Simulation summary

Sm2ZnAl (Cmmm) was studied in PBEsol, where its V/N equals 24.2 Å³ per atom. Within PET-OMAD-S (machine-learned potential), NbZr2CN2 (Imm2) is found to have a V/N of 11.6 Å³ per atom. CdMg4SSe4 (I-4m2) was studied in PET-OMAD-S (machine-learned potential), where its V/N equals 25.8 Å³ per atom. 2H-YCuO2 (P63/mmc) (at 10 GPa) was studied in r2SCAN, where its V/N equals 14.3 Å³ per atom. Within r2SCAN, LaZnGe (P4/nmm) is found to have a V/N of 24.3 Å³ per atom. Within HSE06, Mg5CdIr4Ag2 (I4/mmm) is found to have a V/N of 16.0 Å³ per atom. Within optB88-vdW, AgCuAl2Te4 (I-4) (+3% biaxial strain in the (100) plane) is found to have a V/N of 30.9 Å³ per atom. Within GFN1-xTB (tight binding), ordered Ge0.25Si0.75 (P3m1) (under an applied pressure of 8 GPa) is found to have a V/N of 20.9 Å³ per atom. Within PBEsol, MgZr2Rh (P4mm) (+1% uniaxial strain along [110]) is found to have a V/N of 19.2 Å³ per atom. MgSc2InN (P4/mmm) was studied in LDA, where its V/N equals 16.4 Å³ per atom. Sr2Au2MgO2Se2 (I4/mmm) was studied in PBEsol, where its V/N equals 17.8 Å³ per atom. AgCNS (R3m) (+0.5% uniaxial strain along [1-100]) was studied in PBEsol, where its V/N equals 21.7 Å³ per atom. Measurements on unstrained AgCNS (C2/c) find a volume of 17.71 Å³/atom (diffraction). Within r2SCAN, Cd2HgSe3 (P3m1) is found to have a V/N of 29.1 Å³ per atom. Within LAK, Cs2SnCl4IBr (I4mm) is found to have a V/N of 34.6 Å³ per atom. L12 Pd3Sn (Pm-3m) (-1.5% biaxial strain in the (111) plane) was studied in PBEsol, where its V/N equals 15.4 Å³ per atom. As measured, unstrained Pd3Sn (Pm-3m) has a volume of 15.71 Å³/atom (diffraction). Within optPBE-vdW, Hf2SnSe4Te2 (C2/m) is found to have a V/N of 29.4 Å³ per atom. ZrSSe (P3m1) was studied in r²SCAN+D3(BJ), where its V/N equals 24.1 Å³ per atom. NaIn3P2Se2 (P-4m2) was studied in PBEsol, where its V/N equals 27.8 Å³ per atom. Within HSE06, NaZnP (P63/mmc) is found to have a V/N of 20.3 Å³ per atom. Within PBEsol+D3(BJ), CdZn2S2Se (R3m) is found to have a V/N of 21.2 Å³ per atom. Within r2SCAN, V2Pd5Pt (I4/mmm) (remark: not the ground state) is found to have a V/N of 14.6 Å³ per atom. Mg8SeSTe6 (Pm) (uniaxial strain ε = +1% along [010]) was studied in r2SCAN, where its V/N equals 31.3 Å³ per atom. Within HISS, MnAu4 (C2/m) (remark: not the ground state) is found to have a V/N of 17.4 Å³ per atom. hexagonal Li3Sb (P63/mmc) was studied in SevenNet-l3i5 (machine-learned potential), where its V/N equals 20.0 Å³ per atom. As measured, it has a volume of 19.88 Å³/atom (diffraction).